Calculated properties

[GGA-PBEsol] LiCuPbN2 (space group P-4m2, #115), at 12 GPa: cell volume per atom = 11.6 Å3/atom
[DFT-LDA] AlN, sheet (remark: without LO-TO splitting): ω_max(Γ) = 891 1/cm
[GGA-PBEsol] SnSSe, sheet, on the lattice of TiSSe (remark: doubtful): electron affinity (EA) = 4.55 eV
[PBE+D3(BJ)] ordered MoSe1.5Te0.5 (space group P3m1, #156), -0.75% biaxial strain in the (0001) plane: calculated min. direct gap = 1.202 eV [lab value: MoSe1.5Te0.5 (alloy, P63/mmc): optical gap = 1.42 eV (1 layer, photoluminescence peak)]
[r2SCAN meta-GGA] Ag3Cu3AlSn (space group Pm, #6), +1.2% biaxial strain in the (001) plane: unit-cell edge length a = 4.858 Å, b-axis length = 4.465 Å, c lattice constant = 5.769 Å, ρ_calc = 8.758 g/cm^3, average nearest-neighbor distance = 2.669 Å, d_min(Ag–first shell) = 2.721 Å
[GGA-PBEsol] TmSb (space group Fm-3m): cell volume per atom = 28.7 Å3/atom [lab value: volume = 28.14 Å³/atom (diffraction)]
[GGA-PBE] Si2CGe (space group P3m1): density of states within about 0.2 eV of the Fermi energy = 0.241 states/eV per atom
[revPBE] TiO2 (space group P42/nmc): calculated min. direct gap = 2.519 eV [lab value: TiO2 (anatase, I41/amd): smallest direct gap = 3.98 eV (experiment quoted from earlier work)]
[mBJ] SnSi2O6 (space group C2, #5), +2.4% biaxial strain in the (010) plane, other dimensions held: calculated E_g = 5.21 eV
[PET-MAD-S 1.6 (machine-learned potential)] ordered YAlGe0.75Si0.25 (space group Amm2, #38), +3% biaxial strain in the (001) plane: cell volume per atom = 21.0 Å3/atom
[BLYP] WC-type NbN (space group P-6m2) (remark: doubtful: it includes the strain energy of another functional's geometry): ΔE_f = -1.03 eV per atom [lab value: NbN (phase not stated): formation enthalpy = -59 kcal/mol (298 K)]
[optB88-vdW] Zr2TiN3 (space group Immm, #71) (remark: doubtful: it includes the strain energy of another functional's geometry): ΔE_f = -1.92 eV per atom
[rigid-ion Morse (force field)] MgO (space group P42/mnm), +1% uniaxial strain along [001]: ΔE vs. the undeformed cell = 0.261 meV/atom, uniaxial stress σ (positive in tension) = 0.661 GPa
[RPBE] 3C-carborundum: calculated E_g = 1.45 eV [lab value: band gap = 2.3 eV (3C, indirect)]
[r2SCAN meta-GGA] AlGe2TaO6 (space group Fm-3m, #225), on the lattice of ScGe2TaO6: calculated min. direct gap = 2.113 eV
[RPBE] Co (space group Im-3m): cell volume per atom = 11.5 Å3/atom [lab value: Co (Fm-3m): volume = 11.13 Å³/atom (291 K, diffraction)]